DFT results

[vdW-DF] In2Ga2SSe3 (space group No. 156), -3% biaxial strain in the (0001) plane, other dimensions held: mh* (harmonic average over directions) = 0.391 m_0
[DFT (PBE)] MoCr2Si6 (space group No. 21): computed minimum vertical band gap = 0.464 eV
[PET-OMat-S (machine-learned potential)] RuCoAl2 (space group No. 123), at 3 GPa (remark: without LO-TO splitting): highest Γ-point phonon frequency = 375 cm^-1
[optB88-vdW] InAl2N3 (space group No. 156): V/N = 12 Å³ per atom
[DFT (r2SCAN)] MoFe2B4 (space group No. 71), -1.5% uniaxial strain along [010], other dimensions held: net spin moment = 0.3 Bohr magnetons per atom
[MACE-MPA-0 (machine-learned potential)] PdTe2 (space group No. 205), at 4 GPa: wavenumber of the lowest-lying optical phonon at the Brillouin zone centre (negative if imaginary) = 41.84 cm^-1
[DFT (PBE)] BaScIr6Si4 (space group No. 191) (remark: doubtful): DOS near EF (about ±0.4 eV) = 0.335 states/eV per atom
[DFT (PBEsol)] PdNi3In2 (space group No. 187): DOS near EF (about ±0.2 eV) = 0.865 states/eV per atom
[PBE+D3(BJ)] WMo3S8 (space group No. 8), +2% uniaxial strain along [010]: V/N = 17 Å³ per atom
[DFT (PBEsol)] Ti2NbVN4 (space group No. 160), +3% biaxial strain in the (10-10) plane: V/N = 10 Å³ per atom
[PBE+U] Sr2Lu2Mn4O11 (space group No. 65): lattice parameter along the a axis = 7.997 Å, length of lattice vector b = 15.26 Å, unit-cell parameter c = 3.776 Å
[GFN1-xTB (tight binding)] fcc Pt: V/N = 17 Å³ per atom [experimental value: volume 15.08 Å³/atom (diffraction)]
[PET-OMAD-S (machine-learned potential)] SbGa2As3 (space group No. 156) (remark: without LO-TO splitting): highest Γ-point phonon frequency = 264 cm^-1
[DFT (PBE)] Pt7PdGeSi7 (space group No. 6) (remark: doubtful: it includes the strain energy of another functional's geometry): formation energy = -0.6 eV per atom
[PBE0] InAlB2N4 (space group No. 6): computed band gap = 2.7 eV
[DFT (PBEsol)] W2Mn3Si (space group No. 194), spins alternating (0001) planes: V/N = 12 Å³ per atom